## gurimite (V₂Ba₃O₈), +0.5% uniaxial strain along [1-100]
r2SCAN meta-GGA results
theoretical smallest direct gap: 4.303 eV
lab value: unstrained V2Ba3O8 (rhombohedral, R-3m): optical gap = 4.0 eV (fundamental absorption boundary, optical absorption)

## C₆H₁₀Br₂N₂Pt in P2₁/c, no. 14, at 4 GPa
optB88-vdW results
theoretical smallest direct gap: 2.227 eV

## BiOF in R3̄m, no. 166, at 9 GPa
mBJ results
theoretical smallest direct gap: 4.431 eV
lab value: BiOF (P4/nmm) at ambient pressure: band gap = 3.64 eV (optical gap)

## BiScBa₂O₆ in R3̄, no. 148
HSE06 hybrid DFT results
theoretical smallest direct gap: 3.661 eV

## InSeF in C2/m
HSE06+D3(BJ) results
theoretical smallest direct gap: 2.268 eV
hole mass (harmonic mean over directions): 0.665 m_e

## Cd4S3Se in Pm
Hartree-Fock results
theoretical smallest direct gap: 8.102 eV

## LiO2Cl in P42/ncm
DFT-LDA results
theoretical smallest direct gap: 2.289 eV

## 2H-WS₂
DFT-LDA results
theoretical smallest direct gap: 1.836 eV
lab value: smallest direct gap = 1.97 eV (roughly, as the A exciton's energy, at an unstated temperature, by spectroscopic ellipsometry, on exfoliated multilayer flakes)

## C18H4F4N4S4 in P-1
HSE06+D3 results
theoretical smallest direct gap: 2.300 eV
hole mass (harmonic mean over directions): 3.039 m_e

## FeC4O4 in Ibam
HSE06 hybrid DFT results
theoretical smallest direct gap: 3.242 eV

## Zn₁₀SeSTe₈ in C222, no. 21
DFT (PBEsol) results
theoretical smallest direct gap: 1.093 eV

## Ge3Se2Te in P3m1
LDA (VWN) results
theoretical smallest direct gap: 0.505 eV

## WMnMg₂O₆ in P2₁/c, no. 14, spins alternating (001) planes
N12-SX results
theoretical smallest direct gap: 1.820 eV
largest spin moment on one atom: 4.429 μB

## GaAlMg₄O₇ in P6₃/mmc, no. 194
HSE06 hybrid DFT results
theoretical smallest direct gap: 4.842 eV

## Hg₃CdBe₃S₇ in R3m, no. 160, +1% uniaxial strain along [0001], other dimensions held
DFT (PBEsol) results
theoretical smallest direct gap: 0.204 eV

## V₂LuLaO₈ in I4̄m2, no. 119
optB88-vdW results
theoretical smallest direct gap: 2.950 eV

## InCs₂Cl₅ in P4/mmm, no. 123, -1% uniaxial strain along [100]
HSE06 hybrid DFT results
theoretical smallest direct gap: 4.388 eV
energy relative to the unstrained cell: 0.196 meV/atom
uniaxial stress, positive in tension: -0.174 GPa

## Sn₂PbBa₂O₇ in I4/mmm, no. 139, at 10 GPa
HSE06 hybrid DFT results
theoretical smallest direct gap: 4.978 eV

## CuAlS2 in P42/m
PBE0-1/3 results
theoretical smallest direct gap: 5.752 eV
lab value: CuAlS2 (chalcopyrite, I-42d): band gap = 3.49 eV (300 K, direct, electroreflectance)

## ScSbTe₃ in Cmc2₁, no. 36
GW (G0W0@HSE06) results
theoretical smallest direct gap: 1.676 eV

## C4H10F4SiS2 in P21/c
SCAN0 results
theoretical smallest direct gap: 7.696 eV

## cotunnite-type SnCl₂
HSE06 hybrid DFT results
theoretical smallest direct gap: 3.481 eV
lab value: band gap = 3.9 eV

## CO₂ in P4₂/mnm, no. 136, at 0.5 GPa
TASK results
theoretical smallest direct gap: 9.576 eV

## In3Ga3Al4P6Sb4 in Cm
HSE06 hybrid DFT results
theoretical smallest direct gap: 0.260 eV